DFT results

| compound | symmetry | case | theory | remark | electron affinity (EA) [eV] | expt. |
|---|---|---|---|---|---|---|
| K2HOBr | P21/m | (100) surface, 19.0 Å film | r²SCAN | - | 0.65 | - |
| orthorhombic La2OS2 | #36 | (010) surface plane, thickness t = 22.9 Å | r²SCAN | - | 2.62 | - |
| monoclinic germanium ditelluride | #15 | (001) surface plane, thickness t = 11.5 Å | GGA-PBEsol | - | 4.88 | - |
| monoclinic HfTiS2Se2 | #12 | freestanding sheet, 1-layer-thick film | rVV10 | - | 5.57 | - |
| monoclinic TiS2I2 | #12 | freestanding sheet, 1-layer-thick film | HSE06+D3 | - | 4.62 | - |
| monoclinic LaAl3O6 (lanthanum aluminum oxide) | #15 | (001) surface plane, thickness t = 10.9 Å | r2SCAN+D3(BJ)-ATM | - | 1.93 | - |
| tetragonal Fr2RbNbTe4 (francium rubidium niobium telluride) | #121 | (100) surface plane, thickness t = 18.4 Å | r²SCAN | doubtful: the cells may differ in a second way, such as a distortion that only some of them made, so their differences needn't come from the stated change | 3.55 | - |
| Cd3ZnS3Se | Cm | (010) surface, 4.1 Å film | r2SCAN+D3(BJ) | - | 3.52 | - |
| monoclinic RbInP (rubidium indium phosphide) | #12 | (010) surface plane, thickness t = 10.4 Å | r2SCAN+rVV10+SOC | - | 2.19 | - |
| monoclinic gold monoiodide | #12 | freestanding sheet, number of layers: 2 | HSE06+D3(BJ) | - | 3.02 | - |
| trigonal InAl3As4 (indium aluminum arsenide) | #156 | (11-20) surface plane, thickness t = 10.2 Å | HLE16 | - | 4.47 | - |
| monoclinic InGa2AlS6 (indium gallium aluminum sulfide) | #15 | (001) surface plane, thickness t = 6.2 Å | HSE | - | 3.92 | - |
| WMoS3Se | - | neutral S vacancy defect (Vac_S) (site 3 of 3) in a sheet, cell size N_atoms = 36 | GGA-PBEsol | doubtful | 4.66 | - |
| rock-salt KBr | Fm-3m | (001) surface, 19.7 Å film | PBEsol+D3(BJ) | - | 0.96 | KBr (Fm-3m): electron affinity 0.9 eV (published photoelectric threshold minus luminescence-excitation gap) |
| monoclinic Sn3GeSSe7 | #8 | freestanding sheet, 1-layer-thick film | PBEsol+D3(BJ) | doubtful | 5.22 | - |
| MgHg2ZnTe4 | R3m | (11-20) surface, 9.0 Å film | GGA-PBEsol | - | 4.01 | - |
| rhombohedral Ga4AlN2As3 | #160 | (11-20) surface plane, thickness t = 3.7 Å | GGA-PBEsol | - | 3.55 | - |
| uranyl difluoride | - | freestanding sheet | r²SCAN | - | 6.41 | - |
| CdGeN2 | - | (010) film, about 14 Å thick (on the ordered crystal's own axes) | r²SCAN | - | 4.63 | - |
| Ca2CdO3 | Immm | (001) surface, 5.0 Å film | HSE | - | 1.80 | - |
| orthorhombic MgCdZn3Te5 (magnesium cadmium zinc telluride) | #44 | (100) surface plane, thickness t = 6.6 Å | HSE | - | 3.35 | - |
| rhombohedral BaCaBiBr (barium calcium bismuth bromide) | #166 | (10-11) surface plane, thickness t = 9.0 Å | optB88-vdW | - | 2.46 | - |
| hexagonal YFBr2 | #194 | freestanding sheet, 1-layer-thick film | N12 | - | 3.38 | - |
| Li3AlGa2O6 | Cm | (010) surface, 4.6 Å film | HSE12 | - | 3.10 | - |